DFT results

compound & symmetry & system & method & remark & result & measured \\
\hline
BeSiAs$_2$ & Pna2$_1$ & - & HISS & - & polycrystalline shear wave velocity 4.054 km s⁻¹; Θ$_D$ (elastic) 502.0 K & - \\
SrZnPdGe$_2$ & I$\bar{4}$m2 & - & PET-MAD-S 1.6 (machine-learned potential) & - & elastic stiffness constant C$_{44}$ 37.85 GPa; Poisson's ratio from the Hill-averaged bulk and shear moduli 0.297; speed of sound (longitudinal, polycrystalline) 4.229 km s⁻¹; polycrystalline shear wave velocity 2.274 km s⁻¹; Θ$_D$ (elastic) 280.1 K & - \\
SrOs$_2$O$_6$ & P$\bar{3}$1m & - & DFT-LDA & - & formation enthalpy -1.78 eV atom⁻¹ & - \\
LiAgTa$_2$O$_6$ & R3 & - & DFT-LDA & - & formation enthalpy -2.66 eV atom⁻¹ & - \\
NaLaTe$_2$ & R$\bar{3}$m & - & DFT-LDA & - & average electron effective mass 0.39 m₀ & - \\
HfTiZnIn & P4mm & - & DFT (PBEsol) & - & bulk modulus 113 GPa & - \\
Mo4Cu3Pt & Fmm2 & - & r2SCAN meta-GGA & - & volume 14.0 Å³ per atom & - \\
MgGeN$_2$ (magnesium germanium nitride) & P6$_3$/mmc & on the lattice of FeGeN2 & DFT (PBEsol) & - & lowest q = 0 optical phonon frequency ν$_{opt}$ (minus sign if imaginary) -67.75 cm^-1 & - \\
SnHg4Se5 & I-4 & on the lattice of SnCd4Se5 & MACE-MPA-0 (machine-learned potential) & without LO-TO splitting & highest-frequency Γ mode without LO–TO splitting 148 cm^-1 & - \\
4H-germanium & P6$_3$/mmc & -1.6% uniaxial strain along [11-20] & GFN1-xTB (tight binding) & without LO-TO splitting & highest-frequency Γ mode without LO–TO splitting 235 cm^-1 & Ge (Fd-3m): highest zone-centre phonon 300 cm⁻¹ (at room temperature, by Raman spectroscopy, on intrinsic Ge) \\
SrCaPd$_2$Au$_8$ & Imm2 & - & r2SCAN meta-GGA & - & speed of sound (longitudinal, polycrystalline) 3.541 km s⁻¹; polycrystalline shear wave velocity 1.698 km s⁻¹; Θ$_D$ (elastic) 208.1 K & - \\
TaCrN & P4/nmm & on the lattice of ZrCrN & HSE06 hybrid DFT & without LO-TO splitting & highest-frequency Γ mode without LO–TO splitting 557 cm^-1 & - \\
Zn$_3$Ag & Cmmm & - & r2SCAN meta-GGA & - & volume 14.9 Å³ per atom & - \\
Nb3Co2Al3 & P-62m & - & PET-OMat-S (machine-learned potential) & - & bulk modulus 155 GPa & - \\
GeTe$_2$ (germanium ditelluride) & I$\bar{4}$2d & - & PET-OMat-S (machine-learned potential) & doubtful: it relaxed to a cell whose proportions differ from the given one's by over 8% & volume 37.1 Å³ per atom & - \\
VPtGe & P21/m & +4.5% biaxial strain in the (100) plane, other dimensions held & HSE06 hybrid DFT & - & calculated energy gap 0.00 eV & - \\
ScAg$_2$Zn$_3$ & P6/mmm & - & PET-MAD-S 1.6 (machine-learned potential) & - & G$_{VRH}$ 43.27 GPa; isotropic Young's modulus in the Voigt–Reuss–Hill (VRH) scheme 111.3 GPa; elastic stiffness constant C$_{11}$ 146.3 GPa; elastic stiffness constant C$_{12}$ 58.57 GPa; elastic stiffness constant C$_{13}$ 49.61 GPa; elastic stiffness constant C$_{33}$ 176.4 GPa & - \\
Y2CN2O2 & P63/mmc & - & DD-RSH-CAM & - & calculated minimum direct band gap 6.295 eV & - \\
ordered Cd$_{0.75}$Hg$_{0.25}$Te & R3m & +2.25% uniaxial strain along [1-100], other dimensions held & evGW0@r2SCAN & - & calculated minimum direct band gap 0.925 eV & Cd0.75Hg0.25Te (alloy, F-43m): optical gap 1.03 eV (film, electrodeposited, annealed at 300 C, optical absorption) \\
Cd2Si & Fm-3m & - & HISS & - & calculated energy gap 0.00 eV & - \\
ordered Si$_{0.5}$Ge$_{0.5}$C & Ama2 & - & r2SCAN meta-GGA & - & average distance from Ge to the nearest atom 2.069 Å & - \\
BaAl$_2$SiSe$_6$ & P1 & - & GW (G₀W₀@PBEsol) & - & calculated energy gap 3.46 eV & - \\
Sr$_4$O$_3$ & P$\bar{4}$3m & - & TPSS & - & calculated energy gap 0.43 eV & - \\
ScInSe$_2$ & P6$_3$/mmc & - & PET-OMat-S (machine-learned potential) & - & volume 25.8 Å³ per atom & - \\